Simulation summary

When LiRhSe2 (P-3m1) is calculated with QSGW with the vertex, the fundamental gap from vertex-corrected quasiparticle self-consistent GW is 1.17 eV and the vertex-corrected QSGW direct band gap is 1.35 eV.

When TmNi4In (F-43m) is calculated with r²SCAN (remark: 4f moments left out), the net magnetic moment μ is 0.00 Bohr magnetons per atom.

When Hf2Si (I4/mcm) is calculated with r²SCAN, the heat of formation is -0.79 eV atom⁻¹. Experimentally, it has a formation enthalpy of -190 kJ/mol (298 K).

When ThPb (Fm-3m) is calculated with r²SCAN, the net magnetic moment μ is 0.00 Bohr magnetons per atom.

We ran r²SCAN on Na2MgSb4O12 (R-3) and found that its ρ is 5.32 g/cm^3, its decomposition energy (negative if stable) is 34 meV atom⁻¹ and its crystal binding energy relative to isolated atoms is 4.37 eV atom⁻¹.

We ran r²SCAN on ZnAl2S4 (P21) and found that its heat of formation is -1.15 eV atom⁻¹.

We ran our DFT code (PBE) on Ir(111) with a surface layer of Pt3Au (T = 110 °C, strain = +1.5%) and found that its min. ΔE_ex with the 2nd layer is 0.79 eV, its metal–adsorbate stretching frequency of CO adsorbed atop is 483 cm-1 and its C–O stretching wavenumber of CO adsorbed at a top site is 2070 cm-1.

When interstitial hydrogen in K3Cu3Nb2Se8 (C2/c) is calculated with the study of a defect (r2SCAN+rVV10, against HSE06's band edges), the ΔE_form(H_i, q = +1) at the VBM is 0.88 eV and the defect formation energy at mid-gap under the most favorable growth conditions is 2.09 eV.

When HfCoGa5 (P4/nmm) is calculated with r²SCAN, the calculated bandgap is 0.00 eV.

We ran VASP (PBE-TS) on the system with formula SnHBr2(CH3) and found that its lattice energy is 69.0 kJ mol⁻¹ and its volume occupied by one mole is 94.4 cm³/mol.

We ran HSE06 on Ba2ZrSnO6 (Fm-3m) and found that its calculated bandgap is 5.84 eV. Experiment gives BaZr0.5Sn0.5O3 (alloy, Pm-3m) a band gap of 4.2 eV (UV-vis diffuse reflectance at room temperature).

When LaZrBi (I4/mmm) is calculated with r2SCAN+rVV10, the ρ is 8.35 g/cm^3, the decomposition energy (negative if stable) is 132 meV atom⁻¹, the crystal binding energy relative to isolated atoms is 4.99 eV atom⁻¹ and the DOS at E_F is 0.79 per eV per atom.

When Cs2NaAgH4 (I-4) is calculated with HSE06, the calculated direct band gap is 3.72 eV.

When Cu2CdI4 (I-42m) is calculated with HSE06+D3, the calculated bandgap is 2.69 eV.

When zvyagintsevite (Pd3Pb) is calculated with r2SCAN+rVV10, the ρ is 13.16 g/cm^3, the decomposition energy (negative if stable) is -70 meV atom⁻¹, the crystal binding energy relative to isolated atoms is 4.44 eV atom⁻¹ and the DOS at E_F is 0.18 per eV per atom. When it is measured, the density is 13.32 g/cm³ (synthetic).

When Ba(OH)2 (C2) (compare: structure) is calculated with RPBE, the V_RPBE is 19.31 A^3/atom and the RPBE formation energy is -1.693 eV atom⁻¹. In experiments on Ba(OH)2 (phase not stated), the formation enthalpy is -945 kJ/mol (298 K). In experiments on Ba(OH)2 (P21/c), the volume is 12.35 Å³/atom (10 K, diffraction).

We ran GGA-PBE on Y2Ir2I (P-6m2) and found that its ρ is 8.42 g/cm^3, its decomposition energy (negative if stable) is 81 meV atom⁻¹, its crystal binding energy relative to isolated atoms is 5.76 eV atom⁻¹ and its DOS at E_F is 0.72 per eV per atom.

We ran PET-MAD (on structures that it relaxed, not DFT) on ZrMoP(11-21) surface (P-62m) and found that its N2 dissociation barrier starting from the gas-phase molecule, with energies and relaxed structures from a machine-learned interatomic potential is 0.00 eV and its activation energy for N2* dissociation (ML potential energies and geometries) is 0.78 eV.

We ran HSE (33% exact exchange) defect energies in mass action on beryllium-doped GaSb containing 40 mol% AlSb, with a dopant concentration of 10^19.91 cm⁻³, after growth in 10^−3 bar of hydrogen at 700 °C and anion share 1 followed by annealing at 350 °C and found that its decimal logarithm of the hole number density per cubic centimetre is 19.89, its log10 of the solubility limit in cm⁻³ is 19.84 and its thermodynamic supersaturation is 0.0316 eV.

When ErYRh2 (Fm-3m) is calculated with r²SCAN, the heat of formation is -0.94 eV atom⁻¹.

When LaThAl3 (Cmcm) is calculated with r²SCAN, the heat of formation is -0.46 eV atom⁻¹.

When ATS-SiO2 (360 K, 8 bar) is calculated with PBE-D3(BJ), the E − E_quartz is 10.2 kJ/mol per T.

We ran r²SCAN on a neutral missing oxygen atom in ZnInGaO4 (R3m) and found that its change in net magnetic moment per vacancy is 0.00 μB.

We ran r²SCAN on LiBe4AlN4 (C2/m) and found that its atomic volume is 6.9 A^3/atom.